Computed values

PBE gives GaInN₂ in P-4m2, #115 (under biaxial strain of -1% in the (001) plane) a volume of 13.7 Å³/atom. PBEsol predicts that Ge₃C in R3m, #160 has a volume of 17.3 Å³/atom. PBE predicts that Ag₂Cd in Fd-3m, #227 has a volume of 20.2 Å³/atom. PET-OMAD-S (machine-learned potential) predicts that Ti2TaRu3 in P4/mmm has a volume of 14.6 Å³/atom. PBE gives Cd4SSe2Te in Cm (-1% uniaxial strain along [010]) a volume of 29.9 Å³/atom. PET-MAD-S 1.6 (machine-learned potential) gives Ge₉C in Cm, #8 a volume of 20.3 Å³/atom. PBE gives SnMgO₃ in R32, #155 a volume of 11.6 Å³/atom. GFN1-xTB (tight binding) gives Sn₃Ge in C2/m, #12 (-1.5% axial strain in the [100] direction) (remark: doubtful: it relaxed to a cell whose proportions differ from the given one's by over 8%) a volume of 21.2 Å³/atom. rev-vdW-DF2 predicts that 3R-WS₂ in R3m, #160 (under biaxial strain of +2% in the (10-10) plane) has a volume of 18.5 Å³/atom. In the lab, unstrained WS2 (R3m) shows a volume of 17.74 Å³/atom (diffraction). LAK predicts that SnGe in Fmmm (+4.5% biaxial strain in the (001) plane) has a volume of 26.9 Å³/atom. PBE+D3(BJ) predicts that ReMo₃S₅Se₃ in Pm, #6 (under biaxial strain of +0.75% in the (001) plane) has a volume of 18.1 Å³/atom. MACE-MPA-0+D3(BJ) (machine-learned potential) predicts that NaCsSeO₄ in P-3m1, #164 has a volume of 17.7 Å³/atom. PET-OMat-S (machine-learned potential) gives Ga₃In₃P₂As₄ in Cm, #8 a volume of 25.7 Å³/atom. WC gives MoWO₆ in Pmm2, #25 a volume of 14.0 Å³/atom. r2SCAN+D3(BJ) predicts that rock-salt RbBr in Fm-3m, #225 (-2% axial strain in the [001] direction) has a volume of 39.7 Å³/atom. Experiment gives unstrained RbBr (Fm-3m) a volume of 40.65 Å³/atom (diffraction). r2SCAN+D3(BJ) predicts that H₂SeO₃ in P1, #1 (under an applied pressure of 6 GPa) has a volume of 8.9 Å³/atom. r2SCAN gives Pb₃Si in P-4m2, #115 a volume of 35.7 Å³/atom. PBE gives beta-TaNO a volume of 10.9 Å³/atom. Measurements on it find a volume of 10.66 Å³/atom (diffraction). PBE gives BiRb₆As in P4/mmm, #123 (under an applied pressure of 4.5 GPa) a volume of 34.3 Å³/atom. PBE gives NbBiO₄ in Cmmm, #65 a volume of 14.6 Å³/atom. Measurements on NbBiO4 (P-1) find a volume of 13.55 Å³/atom (diffraction). PET-OMat-S (machine-learned potential) predicts that LiGeTaO₅ in C2/c, #15 has a volume of 12.9 Å³/atom. Measurements on LiGeTaO5 (C2/c) find a volume of 12.53 Å³/atom (293 K, diffraction). PBEsol gives LiNbO3 in P21/c (+3% uniaxial strain along [010]) a volume of 12.0 Å³/atom. In the lab, unstrained LiNbO3 (R3c) shows a volume of 10.61 Å³/atom (293 K, diffraction). PBEsol gives In₃NiPd in P3m1, #156 (-0.75% axial strain in the [11-20] direction) a volume of 18.5 Å³/atom. rigid-ion Morse (force field) gives Ti₂CaBaO₆ in P4/mmm, #123 (67% unlike-species pairs, P4/mmm ordering) a volume of 12.1 Å³/atom. PBE predicts that SiO2 in I-42d has a volume of 15.4 Å³/atom. In the lab, SiO2 (P3221) shows a volume of 12.55 Å³/atom (diffraction). PET-OMat-S (machine-learned potential) gives AlAg in Fd-3m, #227 a volume of 17.3 Å³/atom. When AlAg (R-3m) is measured, the volume is 17.18 Å³/atom (diffraction). PBE+D3(BJ) predicts that AlInO₃ in P6₃/mmc, #194 has a volume of 11.1 Å³/atom. PBE predicts that WGeV in I4mm, #107 has a volume of 14.7 Å³/atom. SevenNet-0 (machine-learned potential) gives NbTaN₂ in P-6, #174 a volume of 11.7 Å³/atom. PBE+D3(BJ) gives MoWSe₄ in P-6m2, #187 (under biaxial strain of -1.6% in the (0001) plane) a volume of 19.3 Å³/atom. EAM (force field) gives FeCoPtNi in Pmm2 a volume of 11.7 Å³/atom. MACE-MPA-0 (machine-learned potential) gives Ga₂AgCo in Amm2, #38 a volume of 17.0 Å³/atom.